Within G0W0 with spin-orbit coupling, ScInSe2 (R-3m) is found to have a calculated energy band gap of 0.89 eV.

Within PBEsol+DMFT at 600 K with U = 4 eV and no U on the anions, paramagnetic, at long wavelengths, spinel Fe2O4Zn (Fd-3m, cubic) (u: 4.0, double counting: following, bands: pbesol, kelvin: 600, wavelength: 633) is found to have a static electronic refractive index (DFT+DMFT) of 2.125. Experimentally, Fe2O4Zn (franklinite, Fd-3m) has a refractive index of 2.36 (at 589 nm).

CaF6Mo (R-3, rhombohedral) was studied in r2SCAN+U (remark: the magnetic order is undecided), where its highest magnetic moment on any atom equals 1.13 μ_B, its μ0M equals 0.18 T and its energetic preference for ferromagnetism over the lowest-lying alternative ordering equals 0.0 meV per magnetic atom.

the (201) Se3Ti surface (P2_1/m, monoclinic) was studied in r2SCAN+rVV10, where its surface energy per unit area equals 0.33 J/m^2.

Be2GeSiP4 (I-4) (pair: Ge Si) was studied in a learned potential, where its minimum MLIP antisite pair formation energy (cells relaxed with the MLIP, not with DFT) equals 0.01 eV and its machine-learned potential energy difference, lowest competing ordering minus the given structure, in cells relaxed by that potential and not by DFT (smallest cells, or any size if clearly below that structure) equals 0.0 meV atom⁻¹.

S2Sn (P2_1/c, monoclinic) was studied in AMSET (on r2SCAN's bands), where its electron mobility in the photodiode equals 40.5 cm²/Vs and its photodiode hole mobility μh equals 1.1 cm²/Vs.

the (100) tetragonal F2Mg surface was studied in DFT (r2SCAN), where its surface energy per unit area equals 0.88 J/m^2.

Within DFT (r2SCAN), GeInPd4 (Pnma, orthorhombic) is found to have a majority-minus-minority spin polarisation of the current of 0.00 %, a minimum plasma frequency over all directions of 4.49 eV, an ωp (maximum over directions) of 5.49 eV, a ρλ figure of merit of 14.0 10⁻¹⁶ Ω m², a ρ × λ (best axis) of 10.9 10⁻¹⁶ Ω m² and a resistivity–mean free path product along the least favorable axis of 17.0 10⁻¹⁶ Ω m².

the (201) Ag2GeSeTe2 surface (Cmc2_1, orthorhombic) was studied in r2SCAN+rVV10 (remark: perhaps lowered by a distortion), where its surface energy per unit area equals 0.35 J/m^2.

Within Boltzmann transport with scattering in proportion to the density of states (r2SCAN's bands fitted to HSE06's, with spin-orbit coupling), wurtzite-derived N3PZn2 (temperature: 600, bands: hse06, doping: 19) is found to have a thermoelectric power for 10¹⁹ electrons/cm³ at 600 K in the DOS scattering model of -205 μV K⁻¹ and a thermopower at 600 K for 10¹⁹ cm⁻³ hole doping with a scattering rate proportional to the density of states of 394 μV K⁻¹.

GaInO6Te (P321, trigonal) was studied in DFT (r2SCAN), where its atomic volume equals 11.3 Å³/atom.

CsCuZrS3 (Cmcm) was studied in DD-RSH-CAM with spin-orbit coupling, where its calculated energy band gap equals 1.94 eV. Measurements on it find a band gap of 1.42 eV (diffuse reflectance).

the (100) O4SnZn2 surface (P4_122, tetragonal) was studied in r2SCAN+rVV10, where its ionization energy equals 6.39 eV. In experiments on O4SnZn2 (Fd-3m), the ionisation energy is 7.94 eV.

Within DD-r2SCANH with spin-orbit coupling, Ag2In2S3Se (C2, monoclinic) is found to have a DD-r²SCANH Eg(min. direct) − Eg(fundamental) of 0.00 eV.

Co2GdIn (Pmma, orthorhombic) (j: 1.2, double counting: fixed, bands: r2scan, kelvin: 600) was studied in r2SCAN+DMFT at 600 K with J = 1.2 eV and a fixed double counting, paramagnetic, with an assumed rate for phonons, where its electrical resistivity ρ of the paramagnetic phase at 600 K from DMFT equals 91.7 μΩ-cm.

Within DFT (r2SCAN), GdMgSn (I4/mmm, tetragonal) is found to have an atomic volume of 26.0 Å³/atom.

The (0001) surface of In2TeSe (R3m) was studied in DFT (r2SCAN), where its surface energy per unit area equals 0.03 J/m^2.

Ba2SnBi2 (Immm) was studied in r2SCAN+rVV10, where its ΔHf equals -0.87 eV per atom.

Within DFT (r2SCAN), MgW3O9 (P-3m1) is found to have a ρ of 7.11 g/cc, a ΔE vs. competing phases of 175 meV atom⁻¹, an energy of cohesion of 6.18 eV per atom and a Fermi-level density of states of 0.18 per eV per atom.

Ca3Ni4Si4 (Immm) (gap: HSE06) was studied in PBEsol, with independent particles, where its thickness needed to block 193 nm light to OD 3 equals 64 nm, its refractive index n of the film at 193 nm equals 1.64 and its film k at 193 nm equals 1.68.

2H-S2W (P6_3/mmc, hexagonal) was studied in r2SCAN+rVV10, where its atomic volume equals 18.1 Å³/atom. Experiment gives it a volume of 17.68 Å³/atom (diffraction).

Ca2O4V (Fd-3m, cubic) was studied in hybrid DFT (HSE06), where its calculated smallest valence-to-conduction band separation at the same k-point equals 2.69 eV, its ρ equals 3.52 g/cc and its ΔE vs. competing phases equals 123 meV atom⁻¹.

La3Sn2Zn (Cmcm, orthorhombic) (element: Zn) was studied in PBEsol, harmonic, where its softest optical mode frequency at q = 0 in GGA-PBEsol (negative if unstable) equals 32 cm⁻¹, its GGA-PBEsol frequency of the top Gamma-point phonon excluding the LO shift equals 163 cm⁻¹, its PBEsol-calculated frequency of the lowest-lying cell-doubling phonon (negative for an unstable mode) equals 17 cm⁻¹, its PBEsol minimum phonon frequency ω_min (negative if imaginary, otherwise set to 0) equals 0 cm⁻¹, its upper edge of the PBEsol phonon spectrum equals 163 cm⁻¹ and its average phonon wavenumber in GGA-PBEsol equals 98 cm⁻¹.

Within DFT (r2SCAN), LaMg4Zn2 (Cmmm, orthorhombic) is found to have a ΔHf of -0.20 eV per atom.

Ga6La2Sr (P6/mmm, hexagonal) was studied in DFT (r2SCAN), where its bulk modulus equals 64 GPa.

Within hybrid DFT (HSE06), SrTe5Th2 (P2_1/c, monoclinic) is found to have a calculated energy band gap of 1.44 eV.

CuSi4Zr2 (Cmcm, orthorhombic) was studied in r2SCAN+rVV10, where its ΔHf equals -0.62 eV per atom.

Within DFT (r2SCAN), Mn2Pd5Zn (Pbam, orthorhombic) is found to have a net magnetization of 1.12 Bohr magnetons per atom.

Sc4Th (Cmmm, orthorhombic) was studied in DFT (r2SCAN), where its atomic volume equals 26.1 Å³/atom.

the (100) orthorhombic perovskite CaMnO3 surface was studied in DFT (r2SCAN), where its surface energy per unit area equals 1.36 J/m^2.

Within DFT (r2SCAN), the (105) surface of Zr4Cu3 (I4/mmm) is found to have a surface energy per unit area of 1.85 J/m^2.

chalcopyrite As2MgSi was studied in HSE06+D3, where its ΔHf equals -0.37 eV per atom.